Calculated properties

PBE+D3 gives Mn4Nb2O9 (P-3c1) (remark: D3 may have made this false) an atomic volume of 11.6 A^3/atom. Measurements on it find a volume of 11.77 Å³/atom (diffraction).
BEEF-vdW predicts that inverse Heusler Fe2CoSi (F-43m) has a ΔE_f of -0.34 eV/atom.
DFT-r2SCAN gives Ni3(BO3)2 kotoite an atomic volume of 9.0 A^3/atom. Experimentally, Ni3(BO3)2 (Pnnm) has a volume of 9.07 Å³/atom (diffraction).
DFT-HSE06 gives Sn2P2Se6 (P2_1/c) a unit-cell edge length a of 6.884 angstrom, a length of lattice vector b of 7.952 angstrom, a lattice parameter c of 11.949 angstrom and an interaxial angle β of 124.36 degrees. Experiment gives it a = 6.808, b = 7.682, c = 11.667 Å (single crystal, 293 K, single-crystal X-ray diffraction, on the paper's own axes).
revTPSS predicts that cubic RbBH4 (F-43m) has an elastic constant C33 of 27.6 GPa, an elastic constant C44 of 5.7 GPa and an elastic constant C66 of 5.7 GPa.
vdW-DF3-opt2 predicts that Na2CdGe2Se6 (Cc) has a unit-cell edge length a of 7.549 angstrom, a length of lattice vector b of 13.267 angstrom, a lattice parameter c of 12.143 angstrom and an interaxial angle β of 98.25 degrees.
rev-vdW-DF2 predicts that Cr2O3 (R-3c) has a bulk modulus of 214 GPa. In experiments on it, the bulk modulus is 224 GPa (corundum).
HSEsol predicts that alpha-NiS (P6_3/mmc) has a theoretical minimum direct energy gap of 2.33 eV.
rVV10 predicts that Pd2Si (P-62m) has a ΔE_f of -0.58 eV/atom. In experiments on it, the formation enthalpy is -240 kJ/mol (298 K).
DFT (LDA) gives RhSi (P21/c) a ΔE_f of -0.89 eV/atom. Experimentally, RhSi (P213) has a formation enthalpy of -122.17 kJ/mol.
optB88-vdW predicts that Ruddlesden–Popper Sr3Ti2O7 has an atomic volume of 13.0 A^3/atom. Measurements on it find a volume of 12.92 Å³/atom (diffraction).
HSEsol predicts that RuO2 (Pa-3) has an isotropic shear modulus of 163 GPa, an E_iso of 419 GPa, an isotropic Poisson's ratio of 0.283, an elastic constant C11 of 484 GPa, an elastic constant C12 of 241 GPa and an elastic constant C13 of 241 GPa.
optB88-vdW predicts that Ba4Ga4SnSe12 (P-42_1c) has an atomic volume of 29.5 A^3/atom. Measurements on it find a volume of 28.69 Å³/atom (153 K, diffraction).
PBE+D3 gives alpha-TeO2 (P41212) (remark: of the electrons alone, at long wavelengths) a refractive index (RI) of 2.43 and a birefringence of 0.166. As measured, it has a refractive index of 2.26 (at 633 nm) and a size of the birefringence of 0.16 (paratellurite, single crystal, at 589 nm).
GLLB-SC gives CsCl-type TlBr (Pm-3m) (on the r2SCAN+rVV10 structure) a theoretical bandgap energy of 3.36 eV. As measured, it has a band gap of 2.8 eV.
B3LYP predicts that Cs2Hg3S4 (Ibam) (cell and ions relaxed in r2SCAN+rVV10) has a theoretical bandgap energy of 3.22 eV. Experiment gives it a band gap of 2.81 eV (direct).